Simulation summary

When HfVSnS6 (space group Cm) is calculated with rev-vdW-DF2, the highest spin moment of any atom is 0.960 μ_B. We ran r²SCAN+rVV10 on CuP2CrSe6 (space group C2) and found that its highest spin moment of any atom is 3.127 μ_B. When CsOsF6 (space group R-3m) (+1% uniaxial strain along [1-100], other dimensions held) is calculated with DD-RSH-CAM, the highest spin moment of any atom is 2.560 μ_B. Experiment gives unstrained RbMnSb (P4/nmm) an ordered moment of 4.22 μB (for Mn, at 9.9 K, by neutron diffraction). We ran rev-vdW-DF2+SOC on RbMnSb (space group P4/nmm, no. 129) (with the lattice vectors of RbMnBi) and found that its highest spin moment of any atom is 3.847 μ_B and its maximum on-site orbital magnetic moment (absolute value) is 0.048 μ_B. We ran HSE06 on NdMgPO (space group R-3m) (-0.8% biaxial strain in the (11-20) plane) and found that its highest spin moment of any atom is 2.822 μ_B. We ran vdW-DF2 on Cs2LiCrH6 (space group P-3m1) (spins alternating (10-10) planes) and found that its highest spin moment of any atom is 2.671 μ_B. When Sr2FeCuO4 (space group C2/m) is calculated with AK13, the highest spin moment of any atom is 2.763 μ_B. We ran HSE06 on NdBiSbO4Br (space group I4/mmm) and found that its highest spin moment of any atom is 2.828 μ_B. When La$_2$Mn$_2$O$_5$ (space group Pbam, no. 55) is calculated with HSE06, the highest spin moment of any atom is 3.988 μ_B. When ZnCuMo$_2$O$_8$ (space group P$\bar{1}$, no. 2) (pressure: 16 GPa) is calculated with MGGAC, the highest spin moment of any atom is 0.696 μ_B. When unstrained CuMnO2 (triclinic low-temperature crednerite (C-1 setting), P-1) is measured, the ordered moment is 3.03 μB (for Mn, 4 K, neutron powder diffraction). When CuMnO$_2$ (space group P$\bar{1}$, no. 2) (biaxially strained by +2% in the (001) plane, cell otherwise fixed) is calculated with r2SCAN, the highest spin moment of any atom is 3.733 μ_B, the E$_{strain}$ is 6.495 meV atom⁻¹ and the average of the two in-plane principal stresses (tension taken as positive) is 4.795 GPa. When TaMnSe5 (space group P21/m) (spins alternating (010) planes) is calculated with HSE06, the highest spin moment of any atom is 3.991 μ_B. When Na$_2$HgMnCl$_6$ (space group R3, no. 146) (ferromagnetic order) is calculated with PBEsol, the highest spin moment of any atom is 4.356 μ_B. When BaNaNiF$_6$ (space group C2, no. 5) is calculated with PBEsol, the highest spin moment of any atom is 0.767 μ_B. When Li$_2$MnSiSe$_4$ (space group I$\bar{4}$2m, no. 121) is calculated with PBEsol+SOC, the highest spin moment of any atom is 4.269 μ_B and the maximum on-site orbital magnetic moment (absolute value) is 0.019 μ_B. When Mn4SnSb3 (space group P-6m2) (spins up-up-down) is calculated with mBEEF, the highest spin moment of any atom is 3.379 μ_B. When Fe$_6$GeO$_8$ (space group Fm$\bar{3}$m, no. 225) (pressure: 6 GPa) is calculated with HSE06, the highest spin moment of any atom is 2.011 μ_B. When LaMn$_2$Sn$_2$N (space group Cmmm, no. 65) is calculated with r2SCAN, the highest spin moment of any atom is 3.178 μ_B. When RhCuF$_6$ (space group C2/m, no. 12) (C2/m-type order, 33% pairs of dissimilar atoms) is calculated with r2SCAN, the highest spin moment of any atom is 1.035 μ_B. When Hf$_6$MnAsP (space group P$\bar{6}$, no. 174) (ferromagnetic order) is calculated with HSE06 (remark: doubtful), the highest spin moment of any atom is 2.907 μ_B. When MnSnS$_3$ (space group P2$_1$/m, no. 11) (opposite spins on successive (010) layers) is calculated with rev-vdW-DF2, the highest spin moment of any atom is 3.519 μ_B and the energy referenced to the solution from a ferromagnetic initial guess is -94.47 meV per Mn atom. We ran PBEsol+SOC on FeGaI$_6$ (space group Cm, no. 8) (pressure: 2 GPa) and found that its highest spin moment of any atom is 3.440 μ_B and its maximum on-site orbital magnetic moment (absolute value) is 0.147 μ_B. When UWB$_4$ (space group Cmmm, no. 65) (+2% biaxial strain parallel to (001)) is calculated with r2SCAN (remark: doubtful), the highest spin moment of any atom is 1.847 μ_B, the E$_{strain}$ is 12.03 meV atom⁻¹ and the average of the two in-plane principal stresses (tension taken as positive) is 9.033 GPa. When ScNiO$_3$ (space group Pnma, no. 62) (opposite spins on successive (110) layers) is calculated with r2SCAN, the highest spin moment of any atom is 0.727 μ_B and the ΔE relative to the ferromagnetic (FM) start is 99.19 meV per Ni atom.